We ran HSE06 on Cu2ZnGeTe3S in Cm, No. 8 and found that its cell volume per atom is 25.1 Å³ per atom.
We ran r²SCAN on MgBe2Se3 in Cmc21, No. 36 and found that its cell volume per atom is 19.9 Å³ per atom.
We ran r²SCAN on Sc2Pd5Ag in Pbam and found that its cell volume per atom is 15.9 Å³ per atom.
When CuZn3InS5 in C2221 is calculated with r²SCAN, the cell volume per atom is 20.2 Å³ per atom.
We ran r²SCAN on AgZn2InS4 in I-4 and found that its cell volume per atom is 21.9 Å³ per atom.
When CaSb3O7 in Pnma is calculated with r²SCAN, the cell volume per atom is 14.7 Å³ per atom.
We ran rev-vdW-DF2 on YSI in Pmmn, No. 59 and found that its cell volume per atom is 33.8 Å³ per atom.
We ran r²SCAN on FeC3O3S in P-1, No. 2 and found that its cell volume per atom is 17.6 Å³ per atom. Experimentally, it has a volume of 17.12 Å³/atom (180 K, diffraction).
We ran HSE06 on La2(CN2)3 in C2/m and found that its cell volume per atom is 15.0 Å³ per atom.
We ran r²SCAN on tritin tetroxide (Sn3O4) in P42/mbc, No. 135 and found that its cell volume per atom is 16.7 Å³ per atom.
When Mg2Ni3O5 in Immm is calculated with r2SCAN+U, the cell volume per atom is 9.2 Å³ per atom.
When CaY2Se3 in P-3m1, No. 164 is calculated with r²SCAN, the cell volume per atom is 24.6 Å³ per atom.
When KInSe2 in Fdd2 is calculated with r2SCAN+rVV10, the cell volume per atom is 31.4 Å³ per atom. Measurements on KInSe2 (C2/c) find a volume of 31.17 Å³/atom (diffraction).
When FeB-type YPt in Pnma is calculated with r²SCAN, the cell volume per atom is 22.1 Å³ per atom.
When ScPtGe in Pnma is calculated with r²SCAN, the cell volume per atom is 17.4 Å³ per atom.
When tetragonal BaTiO3 in P4mm is calculated with r²SCAN, the cell volume per atom is 13.0 Å³ per atom. Experiment gives BaTiO3 (P4mm) a volume of 12.86 Å³/atom (diffraction).
When HgZn2Se3 in Cc, No. 9 is calculated with r²SCAN, the cell volume per atom is 24.8 Å³ per atom.
We ran r²SCAN on Sm2Rh3Ga9 in Cmcm, No. 63 and found that its cell volume per atom is 16.8 Å³ per atom.
When Zn2GeSe4 in I-4, No. 82 is calculated with HSE06, the cell volume per atom is 24.2 Å³ per atom.
We ran r2SCAN+rVV10 on InSn2Te3 in P-3m1, No. 164 and found that its cell volume per atom is 31.0 Å³ per atom.
When LuVO3 perovskite is calculated with r2SCANh, the cell volume per atom is 10.9 Å³ per atom.
We ran r2SCAN+rVV10 on CsErO2 in P63/mmc, No. 194 and found that its cell volume per atom is 17.7 Å³ per atom.
We ran r²SCAN on TiSnS2 in R-3m, No. 166 and found that its cell volume per atom is 21.2 Å³ per atom.
When Sc5AsSe5 in C2/m, No. 12 is calculated with r²SCAN, the cell volume per atom is 21.9 Å³ per atom.